| formula | symmetry | theory | remark | result | lab value |
|---|---|---|---|---|---|
| K2Si2O5 (dipotassium disilicate) | Cc, monoclinic | B3LYP | it relaxed far from the starting structure | lattice constant a 16.865 Å; lattice constant b 11.389 Å; lattice constant c 10.112 Å; cell angle β 116.88 degrees | - |
| diamond-cubic Ge | Fd-3m | vdW-DF3-opt2 | - | elastic constant C33 107 GPa; elastic constant C44 57.2 GPa; elastic constant C66 57.2 GPa | C44 67 GPa (single crystal, 293 K, ultrasonic) |
| tetragonal iron hemiboride | I4/mcm, tetragonal | PET-OMat (a learned potential that was trained on PBE), at its own relaxed structure and not DFT's | - | formation energy -0.31 eV/atom | formation enthalpy -17 kcal/mol (298 K) |
| diamond (carbon) | - | revPBE | of the electrons alone, at long wavelengths | refractive index 2.43; birefringence 0.000 | refractive index 2.417 (diamond, visible light); C (graphite, P63/mmc): size of the birefringence 0.5 (single crystal) |
| YAu3 | Pmmn | vdW-DF2 | - | formation energy -0.82 eV/atom | - |
| Fe7C3 | Pnma | AM05 | - | bulk modulus 265 GPa | Fe7C3 (hexagonal, ferromagnetic, P63mc): bulk modulus 186 GPa (300 K, powder XRD in diamond-anvil cell) |
| delafossite silver gallate | R-3m, rhombohedral | rev-vdW-DF2 | - | formation energy -1.34 eV/atom | - |
| LiCrGe2O6 | P21/c, monoclinic | revPBE+D3 | - | formation energy -1.77 eV/atom | - |